LiHgBr3 in C2/m by r2SCAN+D3(BJ) -> softest optical mode frequency at q = 0 (negative if unstable) 11.18 cm⁻¹
AuAgIn4 in P4/mmm by PET-OMAD-S (machine-learned potential) -> softest optical mode frequency at q = 0 (negative if unstable) 43.92 cm⁻¹
CdAs2 in I4122, (110)-plane biaxial strain: -4.5% by BLYP+D3(BJ)-ATM -> softest optical mode frequency at q = 0 (negative if unstable) 32.28 cm⁻¹
B20 NiSi in P213, (001)-plane biaxial strain: -3% by HSEsol -> softest optical mode frequency at q = 0 (negative if unstable) 98.94 cm⁻¹
Nb3ZrTi2N6 in P4/mmm by PET-OMat-S (machine-learned potential) -> softest optical mode frequency at q = 0 (negative if unstable) -53.59 cm⁻¹
Li2GeMoN4 in I-4 by DFT (PBEsol) -> softest optical mode frequency at q = 0 (negative if unstable) 232.8 cm⁻¹, mean clamped-ion dielectric constant 6.296, polarization-averaged long-wavelength refractive index 2.509
Ca2AsPS6 in R3, (0001)-plane biaxial strain: +1% by rVV10 -> softest optical mode frequency at q = 0 (negative if unstable) 42.66 cm⁻¹
TaNbWRu3 in Pm by DFT (PBEsol) -> softest optical mode frequency at q = 0 (negative if unstable) 71.93 cm⁻¹, e-ph coupling constant 0.325, electronic mean free path at T = 300 K 8.715 nm
TlPF6 in R-3m, (0001)-plane biaxial strain: -0.8% by DFT (r2SCAN) -> softest optical mode frequency at q = 0 (negative if unstable) -46.63 cm⁻¹, mean clamped-ion dielectric constant 2.241, polarization-averaged long-wavelength refractive index 1.497, extraordinary minus ordinary refractive index 0.024
ordered KLiSe0.5Te0.5 in P4mm, +2.4% strain along the [110] axis, no transverse cell relaxation by DFT (r2SCAN) -> softest optical mode frequency at q = 0 (negative if unstable) 77.93 cm⁻¹, mean clamped-ion dielectric constant 3.908, polarization-averaged long-wavelength refractive index 1.977
Nb3MoRu2 in Cmmm, +1.5% biaxial strain parallel to (001), zero out-of-plane strain by DFT (r2SCAN) -> softest optical mode frequency at q = 0 (negative if unstable) 110.2 cm⁻¹
PdAu4Sn in C2/m, +0.75% biaxial strain in the (010) plane by SevenNet-l3i5 (machine-learned potential) -> softest optical mode frequency at q = 0 (negative if unstable) 36.79 cm⁻¹
V3Mo2 in R-3m, at 6 GPa by PET-OMat-S (machine-learned potential) -> softest optical mode frequency at q = 0 (negative if unstable) 203.7 cm⁻¹
LiPd2Sn in Fm-3m by hybrid DFT (HSE06) -> softest optical mode frequency at q = 0 (negative if unstable) 115.0 cm⁻¹
beta-Si3N4, (0001)-plane biaxial strain: +1.5% by DFT (PBEsol) -> softest optical mode frequency at q = 0 (negative if unstable) 182.9 cm⁻¹, κ_l,avg (300 K) 167.4 W/(m·K), lattice thermal conductivity κ_⊥ (normal to c) at 300 K 119.0 W/(m·K), c-axis phonon thermal conductivity κ_ph at T = 300 K 264.1 W/(m·K), directionally averaged lattice thermal conductivity at 300 K without isotope scattering 175.0 W/(m·K); vs experimental value: unstrained Si3N4 (P63/m): thermal conductivity 30 W/(m K) (ceramic, hot-pressed, average of commercial grades), thermal conductivity 69 W/(m K) (in the basal plane, 300 K); unstrained Si3N4 (β, P63/m): thermal conductivity 180 W/(m K) (single crystal, along c, single grain within a sintered ceramic, thermoreflectance microscopy)
GaAl2As3 in P3m1, (10-10)-plane biaxial strain: +2% by DFT (r2SCAN) -> softest optical mode frequency at q = 0 (negative if unstable) 65.64 cm⁻¹, κ_l,avg (300 K) 40.55 W/(m·K), lattice thermal conductivity κ_⊥ (normal to c) at 300 K 45.15 W/(m·K), c-axis phonon thermal conductivity κ_ph at T = 300 K 31.35 W/(m·K), directionally averaged lattice thermal conductivity at 300 K without isotope scattering 41.14 W/(m·K)